t-Te, biaxial ε$_{∥}$ = +1%, (0001) plane | PBEsol+D3(BJ) (remark: without LO-TO splitting) | ω$_{max}$(Γ): 128 cm^-1; vs lab value: unstrained Te (trigonal, P3121): highest zone-centre phonon = 140 cm⁻¹ (300 K, Raman scattering)